Calculated properties

Crystal	Symmetry	System	Method	Remark	Result	experiment
InAlN₂ (indium aluminum nitride)	R3m	-	PET-MAD-S 1.6+D3(BJ) (machine-learned potential)	-	mean atomic volume 12.8 A^3/atom	-
calcite-type ScBO3	R-3c	-	GW (G0W0 from PBE)	-	calculated lowest direct bandgap 7.048 eV	-
Heusler MnFe₂Ge	-	-	PBE	-	enthalpy of formation -0.12 eV atom⁻¹	-
Hg₂SeTe	P-4m2	shear strain of +5.4% between the [110] and [001] directions	PBE	without LO-TO splitting	ω_max(Γ) 136 cm⁻¹	-
Zn₃Ga₂O₆ (zinc gallium oxide)	R3m	-	r2SCAN	-	calculated lowest direct bandgap 1.485 eV	-
PdNiSi (palladium nickel silicide)	P6₃/mmc	-	PBE	doubtful: it includes the strain energy of another functional's geometry	enthalpy of formation -0.48 eV atom⁻¹	-
Sr2HfTiO6	Amm2	-	MACE-MPA-0 (machine-learned potential)	-	Hill shear modulus 78.70 GPa; Young's modulus (Voigt–Reuss–Hill average) 197.5 GPa; Poisson's ratio (Hill) 0.255; longitudinal acoustic velocity (polycrystalline average) 6.237 km s⁻¹; aggregate shear-wave velocity V_S 3.578 km s⁻¹; elastic Debye temperature θ_D 497.7 K	-
sodium bismuth disulfide (NaBiS₂)	Cccm	-	r2SCAN+D3(BJ)	-	energy per atom referenced to the I41/amd atomic arrangement -9.216 meV/atom	-
V3Re	P4/mmm	-	r2SCAN	-	mean atomic volume 13.5 A^3/atom	-
SnGeSe4	-	sheet	PBE	-	unit-cell edge length a 3.747 Å; b 6.503 Å; avg. NN distance r_NN 2.625 Å; thickness d from the bottommost to the topmost atom 3.140 Å	-
TaZr2NbO8	P-4m2	at 2.5 GPa	PET-OMat-S (machine-learned potential)	-	mean atomic volume 11.0 A^3/atom	-
antifluorite Li2S	Fm-3m	+1% biaxial strain in the (001) plane	PBEsol	-	mean atomic volume 15.3 A^3/atom	unstrained Li2S (Fm-3m): volume 15.62 Å³/atom (diffraction)
L10 iron palladium	-	-	PBE	-	density of electronic states g(E) within roughly 0.2 eV on either side of the Fermi level 0.688 states/eV per atom; electron spin polarization in an energy window around E_F -58.95 %; maximum site-projected spin moment 2.933 Bohr magnetons; ΔE relative to the CuPt-type structure -73.89 meV/atom	ordered moment 3.01 μB (for Fe, extrapolated from room temperature to 0 K, by neutron diffraction)
Cd₂Hg₂S₃Se	P3m1	-	PBEsol	-	unit-cell edge length a 4.192 Å; c-axis lattice parameter 13.68 Å; density 6.393 g/cc; avg. NN distance r_NN 2.552 Å	-
PbHgS₂ (lead mercury sulfide)	P3m1	-	PBE	-	hole eff. mass (directional harmonic avg.) 0.738 m_0	-
Cu2O	Pn-3m	+1.5% uniaxial strain along [111]	PBEsol	without LO-TO splitting	ω_max(Γ) 665 cm⁻¹	unstrained Cu2O (cuprite, Pn-3m): highest zone-centre phonon 605 cm⁻¹ (single crystal, infrared reflectance with Kramers-Kronig transformation)
Ni₂AsSb	P-6m2	-	SevenNet-l3i5 (machine-learned potential)	-	mean atomic volume 16.1 A^3/atom	-
MgF2	Imma	started as C2/m	PBEsol	-	calculated lowest direct bandgap 6.510 eV	MgF2 (P42/mnm): band gap 12.0 eV
Hg-Sn-Bi compound HgSnBi₂	R3m	-	PET-MAD-S 1.6 (machine-learned potential)	-	minimum optical phonon frequency ω_min at the Γ point (imaginary modes negative) 21.11 cm⁻¹	-
Ge₃Si	P-4m2	ε = +1.5% along [100], all other strain components zero	PBE	without LO-TO splitting	ω_max(Γ) 378 cm⁻¹	-
Hf₂N₂S	P6₃/mmc	-	r2SCAN	-	enthalpy of formation -2.00 eV atom⁻¹	-
YAl3O6	Cm	on the lattice of ScAl3O6	PBE	-	conduction-band effective mass 0.48 m_0	-
Ca-Y compound CaY	Pm-3m	under uniaxial strain of -2% in the [110] direction	PET-MAD-S 1.6 (machine-learned potential)	-	strain energy 0.987 meV/atom; σ (uniaxial, tension positive) -0.344 GPa	-
Sb₂RhCoO₆	P4mm	-	rev-vdW-DF2	-	enthalpy of formation -1.00 eV atom⁻¹	-